Simulation summary

SrMg2InZn in I4mm, No. 107 / PBEsol / density of states N(E) averaged over approximately EF ± 0.2 eV 0.610 states/eV per atom / Hill-averaged shear modulus GH 13.23 GPa / isotropic Young's modulus in the Voigt–Reuss–Hill (VRH) scheme 35.66 GPa / elastic tensor component C11 41.63 GPa / elastic tensor component C12 37.67 GPa / elastic tensor component C13 34.38 GPa
RbLiMgO2 in C2/m, No. 12 / HSE06 / calculated energy band gap 4.95 eV
ScRuGa in P-62m, No. 189 / r²SCAN / ΔEf -0.68 eV atom⁻¹
CaZnP in C2/m, No. 12 / PBEsol (remark: without LO-TO splitting) / ω_max(Γ) 289 cm⁻¹
MgZn4 in I4/m / rMS-RPBEl / calculated energy band gap 0.00 eV
LuCuO2 in P63/mmc / HSE06 / calculated energy band gap 3.97 eV
BaRuCdH6 in Cm, No. 8 / MVS / electron effective mass m* 1.00 mₑ
MgScGe2 in P4/mmm, No. 123 / PBEsol (remark: without LO-TO splitting) / ω_max(Γ) 277 cm⁻¹
Mg3ZnSTe3 in R3m, No. 160, on the lattice of Cd3ZnSTe3 / HSE06 / calculated minimum direct band gap 2.144 eV
Cs2POF5 in I4mm, No. 107 / HSE06 / calculated energy band gap 6.35 eV
PdRh2 in Immm, No. 71 / LDA+SOC / density of states N(E) averaged over approximately EF ± 0.2 eV 1.770 states/eV per atom
Ti3C in Cmcm, No. 63 / PET-OMat-S (machine-learned potential) / mean atomic volume 13.4 Å3/atom
Ga2Al4N5P in P3m1 / LDA / ΔEf -1.10 eV atom⁻¹
Na2ClBr in P-4m2, No. 115 / r2SCAN+rVV10 / calculated energy band gap 4.84 eV
Co2Ni2GaHg3 in Fmmm, No. 69 / PBEsol / ΔEf 0.17 eV atom⁻¹
zinc indium selenide (ZnIn2Se4) in P-42m, No. 111, -1% biaxial strain in the (001) plane / HSE06 / calculated energy band gap 1.86 eV; vs experiment: unstrained ZnIn2Se4 (I-4): band gap = 1.82 eV